DFT results

With PBEsol, we obtain for MnFe2Pd2Ni7 (space group P4mm) (+2% biaxial strain in the (001) plane, other dimensions held) a net moment of 1.19 μB/atom.

With PET-OMat-S (machine-learned potential), we obtain for Ni₅Ga₂Al₃ intermetallic (space group P4/mmm) an energy of formation of -0.53 eV/atom.

With LDA, we obtain for molybdenum niobium nitride (MoNbN₂) (space group P3m1) a density of states at the Fermi level of 0.611 states/eV per atom and a mean Fermi velocity of 3.276 10⁵ m/s.

With PBEsol, we obtain for hafnium tin sulfide (HfSnS₄) (space group P2₁/m) (in the HfTiS₄ lattice) a lowest optical phonon at the zone centre (negative if imaginary) of 38.24 cm⁻¹.

Calculations on tin lead sulfide (SnPb₂S₃) (space group I4/mmm) (under uniaxial strain of -1.5% in the [001] direction) with SCAN yield a volume of 25.4 Å³/atom.

With PBEsol, we obtain for Al3Ga3P2As4 (space group Cm) a hole mass (harmonic mean over directions) of 0.192 m_e.

With PBE+D3(BJ), we obtain for CdZn3S3Se (space group P3m1) a mean electron mass of 0.15 m_e.

Calculations on TaNbMo2 (space group Cmm2) with WC yield a density of states within about 0.2 eV of the Fermi level of 0.640 states/eV per atom and a mean Fermi velocity of 6.198 10⁵ m/s.

With MACE-MPA-0 (machine-learned potential), we obtain for lead silicide (PbSi₁₁) (space group P3m1) a bulk modulus of 78 GPa.

Calculations on Sn₃SeTe₂ (space group P3̄m1) (under biaxial strain of +2.4% in the (0001) plane) with PBEsol yield a volume of 30.0 Å³/atom.

With HSE06@PBE, we obtain for sodium calcium niobium oxide (NaCa₂Nb₃O₁₀) (space group P4/mmm) a theoretical band gap of 3.56 eV.

Calculations on CoPt intermetallic (space group Pm3̄m) with RPBE yield a density of states within about 0.2 eV of the Fermi level of 1.622 states/eV per atom, a spin polarisation near the Fermi level of -87.75 % and a largest spin moment on one atom of 2.020 μB. In experiments on CoPt (P4/mmm), the ordered moment is 1.7 μB (powder, for Co, neutron diffraction).

Calculations on In2GaTe2Se (space group Immm) (+3% uniaxial strain along [010]) with r²SCAN+rVV10 yield a density of states within about 0.2 eV of the Fermi level of 0.339 states/eV per atom.

With LDA, we obtain for a sheet of vanadium ditelluride a spin polarisation near the Fermi level of -16.10 %.

Calculations on a sheet of TiSnS₂Se₂ with rSCAN yield a theoretical band gap of 0.00 eV.

Calculations on SbSe3 (space group P4/mmm) (+1.8% shear strain between [001] and [100]) with PBEsol+D3+SOC (remark: doubtful) yield a mean Fermi velocity of 10.35 10⁵ m/s.